graphite (carbon) (space group P6₃/mmc), 2D form, 2-layer-thick film | DFT (LDA) | electron work function 4.53 eV [observed: C (graphene, P63/mmc): work function 4.34 eV (monolayer, film)]
bct tin(1 1 0) surface (space group I4/mmm), 15.1 Å thick layer | DFT (LDA) | electron work function 4.31 eV [observed: Sn (I41/amd): work function 4.43 eV (contact potential difference)]
PtCoO2 (space group R-3m), (11-20) surface, 8.4 Å film | DFT (PBEsol) | electron work function 4.74 eV
4H-elemental silver(0001) surface (space group P6₃/mmc), 11.7 Å thick layer | PBE+D3(BJ) | electron work function 4.49 eV [observed: Ag (phase not stated): work function 4.64 eV (one particular crystal face)]